DFT results

## B11 ZrAg (No. 129), -1.5% (100) biaxial strain
EAM (force field) results
V/N: 20.3 Å3/atom
lab value: unstrained ZrAg (P4/nmm): volume 19.85 Å³/atom (diffraction)